Q: What does DFT-r2SCAN give for YCuIn5 (space group P4/mmm)?
A: The unit-cell parameter a is 4.676 Å, the unit-cell parameter c is 7.411 Å, the ρ_calc is 7.445 g/cm3 and the average nearest-neighbor distance is 2.898 Å.

Task: estimate the PET-MAD-S 1.6+D3(BJ) (machine-learned potential) result for Rb2AgCuTe2 (space group P-6m2).
Answer: formation enthalpy -0.71 eV atom⁻¹

Task: estimate the EAM (force field) result for TaMo5 (space group Cmmm) (pressure: 5 GPa).
Answer: frequency of the lowest Γ-point optical mode (negative values denote imaginary frequencies) 144.6 cm⁻¹

Task: estimate the vdW-DF3-opt2 result for BAs (space group R-3m).
Answer: theoretical E_gap 0.26 eV
In experiments on BAs (cubic (zinc blende), F-43m), the band gap is 1.82 eV (single crystal, 300 K, UV-visible absorption).

Task: estimate the WC result for Rb2CdF6 (space group Fm-3m).
Answer: formation enthalpy -1.89 eV atom⁻¹

Q: What does DFT-PBEsol give for TiHf2O6 (space group P-31m)?
A: The bulk elastic modulus is 217 GPa.

Q: What does PBEsol+D3(BJ) give for ordered AgBr0.2I0.8 (space group I4/mmm)?
A: The formation enthalpy is -0.47 eV atom⁻¹.

Task: estimate the SevenNet-0 (machine-learned potential) result for InSbO2 (space group P6_3/mmc).
Answer: formation enthalpy -1.17 eV atom⁻¹

Task: estimate the DFT-PBEsol result for Si2GeSn (space group P3m1) (-2% biaxial strain in the (10-10) plane).
Answer: DOS near EF (about ±0.2 eV) 0.149 states/eV per atom, energy relative to the unstrained structure 8.663 meV/atom and mean in-plane normal stress in the tension-positive convention -2.978 GPa

Task: estimate the vdW-DF-cx result for 3R-TaSe2 (space group R3m) (pressure: 6 GPa).
Answer: DOS near EF (about ±0.2 eV) 0.775 states/eV per atom and Fermi velocity averaged over the Fermi surface 2.927 10⁵ m/s

Q: What does DFT-r2SCAN give for Cs2K2OI2 (space group I4/mmm) (remark: doubtful)?
A: The reciprocal of the direction-averaged inverse hole effective mass is 3.201 mₑ.

Task: estimate the DFT-HSE06 result for Li2TlPO4 (space group I-42m) (-1% uniaxial strain parallel to [100]) (remark: without LO-TO splitting).
Answer: highest optical phonon frequency at Γ 1001 cm⁻¹

Task: estimate the PET-MAD-S 1.6 (machine-learned potential) result for ordered CdSn0.5Si0.5As2 (space group I-42m).
Answer: formation enthalpy -0.16 eV atom⁻¹

Q: What does DFT-r2SCAN give for AgCuZn2 (space group Pmm2)?
A: The average volume per atom is 14.1 Å^3/atom.

Q: What does DFT-HSE06 give for Ti6CoCuRh4 (space group I4/mmm) (remark: doubtful: the cell and its end members may not have kept one structure)?
A: The mixing enthalpy with respect to P4/mmm Ti3CoRh2 and P4/mmm Ti3CuRh2 is 1.341 meV/atom.

Q: What does TASK give for NaLiSe (space group F-43m)?
A: The theoretical E_gap is 4.92 eV.

Q: What does DFT-r2SCAN give for ordered In1.5Ga0.5S2Te (space group Cm)?
A: The unit-cell parameter a is 13.72 Å, the cell length b is 4.024 Å, the unit-cell parameter c is 11.91 Å, the ρ_calc is 4.457 g/cm3, the average nearest-neighbor distance is 2.469 Å and the angle β between the conventional lattice vectors a and c is 115.3 deg.

Q: What does DFT-PBEsol give for orthorhombic TiPd martensite (under +3.38% shear between [001] and [100])?
A: The DOS near EF (about ±0.2 eV) is 1.170 states/eV per atom, the Fermi velocity averaged over the Fermi surface is 2.963 10⁵ m/s, the energy relative to the unstrained structure is 1.852 meV/atom and the τ_shear is 1.279 GPa.

Task: estimate the DFT-HSE06 result for Ir2Cu2Ag (space group C2/m) (remark: without LO-TO splitting).
Answer: highest optical phonon frequency at Γ 218 cm⁻¹

Q: What does DFT-PBEsol give for ZrPt6Al (space group P4/mmm)?
A: The average volume per atom is 15.3 Å^3/atom.

Task: estimate the PET-OMAD-S (machine-learned potential) result for HfNb2Mo3 (space group P4/mmm).
Answer: frequency of the lowest Γ-point optical mode (negative values denote imaginary frequencies) 60.19 cm⁻¹

Q: What does B3LYP give for RbCl2F (space group P4/mmm) (+0.5% uniaxial strain along [100])?
A: The frequency of the lowest Γ-point optical mode (negative values denote imaginary frequencies) is 57.18 cm⁻¹.

Q: What does DFT-HSE06 give for TiSO (space group P2_12_12)?
A: The theoretical E_gap is 1.22 eV.

Task: estimate the N12 result for V2MoS5Te (space group P3m1) (on the lattice of W2MoS5Te).
Answer: net magnetization 0.17 μ_B/atom

Q: What does r2SCAN0 give for Al3P2Sb (space group P-4m2)?
A: The theoretical E_gap is 2.06 eV.

Q: What does DFT-PBEsol give for Ti3C2N (space group P-3m1) (+1.6% uniaxial strain parallel to [1-100]) (remark: without LO-TO splitting)?
A: The highest optical phonon frequency at Γ is 690 cm⁻¹.

Q: What does DFT-HSE06 give for CrAuSe4 (space group P2/m)?
A: The theoretical E_gap is 0.60 eV.

Q: What does r2SCAN+SOC give for CaScZnGa (space group F-43m)?
A: The DOS near EF (about ±0.2 eV) is 0.460 states/eV per atom.

Q: What does DFT-HSE06 give for ordered ZrS1.5Se0.5 (space group Pm)?
A: The me* is 0.61 mₑ.

Task: estimate the r2SCAN+D4 result for Be2CuInS4 (space group I-42m).
Answer: average volume per atom 17.4 Å^3/atom

Task: estimate the mTASK result for BeAg2GeTe3Se (space group P1) (under biaxial strain of -1.5% in the (001) plane).
Answer: theoretical lowest direct band-gap energy E_dir 1.295 eV

Task: estimate the PET-OMat-S (machine-learned potential) result for ordered Hg0.5Zn0.5S (space group Cm).
Answer: bulk elastic modulus 58 GPa